{"compound": "Ti2MoCN2", "space_group": "Imm2", "method": "PET-MAD-S 1.6 (machine-learned potential)", "remark": "without LO-TO splitting", "ω_max(Γ) [cm^-1]": 666}
{"compound": "Al3 As2 In2 P3", "space_group": "R3m", "method": "RPBE", "volume per atom [Å3/atom]": 25}
{"compound": "C1 Ge1 Sn2", "space_group": "P3m1", "method": "PET-OMAD-S (machine-learned potential)", "remark": "without LO-TO splitting", "ω_max(Γ) [cm^-1]": 504}
{"compound": "Al1 Bi2 Co1 O6", "space_group": "R3", "method": "vdW-DF-C09", "hole conductivity effective mass (directional harmonic mean) [m_0]": 1.866}
{"compound": "Br3 Mg2 P1 Pb1", "space_group": "P4/mmm", "method": "LDA", "D(E) averaged from about 0.2 eV below to about 0.2 eV above E_F [states/eV per atom]": 0.132}
{"compound": "Al1 As2 B1", "space_group": "Pmm2", "method": "rev-vdW-DF2", "calculated energy band gap [eV]": 0.3}
{"compound": "Mo1 S6 Ti1 W1", "system": "two-dimensional structure, -0.5% in-plane uniaxial strain perpendicular to the shortest lattice vector", "method": "PBE", "calculated direct band gap [eV]": 0.341}
{"compound": "Ag1 Co1 Nb1 Rh1", "space_group": "Pmmm", "method": "r2SCAN", "volume per atom [Å3/atom]": 14}
{"compound": "α-trisilicon tetranitride", "space_group": "P31c", "system": "+2.4% uniaxial deformation along [0001]", "method": "PBE", "remark": "doubtful", "strain energy E_s [meV per atom]": 7.051}
{"compound": "RuCo3Si8", "space_group": "R-3m", "system": "at 4 GPa", "method": "r2SCAN", "ΔV/V_0 [%]": -1.936}
{"compound": "O6 Ru1 Sc1 Sr2", "space_group": "R-3", "method": "PBE", "crystallographic density D_x [g cm⁻³]": 5.327, "mean nearest-neighbour (NN) spacing [angstrom]": 2.101, "lattice constant a [angstrom]": 5.707, "unit-cell parameter c [angstrom]": 13.83, "mean distance d_avg of the 6 nearest atoms from the Sc site [angstrom]": 2.094}
{"compound": "Cd1 Mo1 S6 Sr2", "space_group": "I4/m", "method": "PBEsol", "D(E) averaged from about 0.2 eV below to about 0.2 eV above E_F [states/eV per atom]": 0.592, "spin polarization near E_F [%]": 41.90, "highest spin magnetic moment among all atomic sites [μB]": 0.416}
{"compound": "cubic potassium trifluorocuprate(II)", "method": "LDA", "volume per atom [Å3/atom]": 12, "experiment": "KCuF3 (I4/mcm): volume 13.48 Å³/atom (diffraction)"}
{"compound": "Ge1 O8 Si2 Sn1", "space_group": "P3m1", "method": "r2SCAN", "remark": "doubtful", "hole conductivity effective mass (directional harmonic mean) [m_0]": 2.438}
{"compound": "ilmenite-type LiTaO3", "space_group": "R-3", "method": "r2SCAN", "remark": "doubtful: it includes the strain energy of another functional's geometry", "formation enthalpy [eV per atom]": -2.9, "experiment": "LiTaO3 (hexagonal, R3c): formation enthalpy -1419.2 kJ/mol (298 K)"}
{"compound": "cubic strontium tin oxide", "space_group": "Pm-3m", "method": "revTPSS", "remark": "doubtful", "hole conductivity effective mass (directional harmonic mean) [m_0]": 0.996}
{"compound": "MoReS3Se", "space_group": "P-6m2", "method": "r2SCAN+rVV10", "D(E) averaged from about 0.4 eV below to about 0.4 eV above E_F [states/eV per atom]": 0.374}
{"compound": "B2 TiRu", "method": "PBEsol", "D(E) averaged from about 0.2 eV below to about 0.2 eV above E_F [states/eV per atom]": 0.253, "mean carrier speed at the Fermi energy [10⁵ m/s]": 7.182}
{"compound": "Br12 Cs3 In2 Li2 Rb1", "space_group": "R3m", "system": "at the lattice parameters of Cs3RbLi2In2Cl12", "method": "r2SCAN", "mean nearest-neighbour (NN) spacing [angstrom]": 2.801, "mean distance d_avg of the 2 nearest atoms from the Br site [angstrom]": 2.611}
{"compound": "Ho2 K1 Rb1 S4", "space_group": "C2/m", "method": "PBE", "highest spin magnetic moment among all atomic sites [μB]": 3.834}
{"compound": "Li1 O2 Sb1", "space_group": "Pmma", "system": "(001)-plane biaxial strain: +3%, cell clamped out of plane", "method": "LDA", "remark": "doubtful: it relaxed to a cell whose proportions differ from the given one's by over 8%", "strain energy E_s [meV per atom]": 15.22, "avg. in-plane stress (+ = tension) [GPa]": 6.086}
{"compound": "Al1 Cu2 Ni1", "space_group": "Cmmm", "system": "(010)-plane biaxial strain: +3%, cell clamped out of plane", "method": "PBE", "D(E) averaged from about 0.2 eV below to about 0.2 eV above E_F [states/eV per atom]": 0.551, "mean carrier speed at the Fermi energy [10⁵ m/s]": 4.501, "strain energy E_s [meV per atom]": 18.02, "avg. in-plane stress (+ = tension) [GPa]": 7.567}
{"compound": "Ca3 Ge5 Si1", "space_group": "R3", "system": "under biaxial strain of -0.8% in the (0001) plane", "method": "PET-MAD-S 1.6 (machine-learned potential)", "strain energy E_s [meV per atom]": 1.195, "avg. in-plane stress (+ = tension) [GPa]": -1.069}
{"compound": "Ru1 Te1 Ti1", "space_group": "F-43m", "system": "under biaxial strain of +1.5% in the (111) plane", "method": "rSCAN", "hole conductivity effective mass (directional harmonic mean) [m_0]": 0.528, "strain energy E_s [meV per atom]": 6.262, "avg. in-plane stress (+ = tension) [GPa]": 3.428}
{"compound": "YCuNi4", "space_group": "Cmmm", "method": "r2SCAN", "D(E) averaged from about 0.2 eV below to about 0.2 eV above E_F [states/eV per atom]": 0.843}
{"compound": "Nb1 O4 Ti1", "space_group": "I-4m2", "system": "at the lattice parameters of NbWO4", "method": "LDA", "D(E) averaged from about 0.2 eV below to about 0.2 eV above E_F [states/eV per atom]": 0.476}
{"compound": "δ′-niobium(III) nitride", "space_group": "P63/mmc", "system": "input structure in space group P63/mmc", "method": "PET-MAD-S 1.6 (machine-learned potential)", "VRH shear modulus G [GPa]": 180.2, "Hill Young's modulus E_H [GPa]": 431.9, "elastic stiffness constant C11 [GPa]": 480.4, "elastic stiffness constant C12 [GPa]": 168.6, "elastic stiffness constant C13 [GPa]": 64.70, "elastic stiffness constant C33 [GPa]": 589.6, "experiment": "NbN (hexagonal): Young's modulus 480 GPa; NbN (phase not stated): shear modulus 156 GPa (isotropic average)"}
{"compound": "Hf1 Mo1 Se6 Zr1", "system": "two-dimensional structure", "method": "PBE", "formation enthalpy [eV per atom]": -1.0}
{"compound": "C2 Si1 Zr1", "space_group": "R3m", "system": "+0.8% uniaxial deformation along [0001]", "method": "PBE", "volume per atom [Å3/atom]": 13}
{"compound": "In3P2Sb", "space_group": "P3m1", "method": "LDA", "formation enthalpy [eV per atom]": -0.1}
{"compound": "smithsonite (ZnCO3)", "space_group": "R-3c", "method": "r2SCAN", "m_e* [m_0]": 0.69}
{"compound": "Cd1 O2 Sn1", "space_group": "P4mm", "system": "P = 1.5 GPa", "method": "PBE+D3(BJ)", "calculated energy band gap [eV]": 0.4}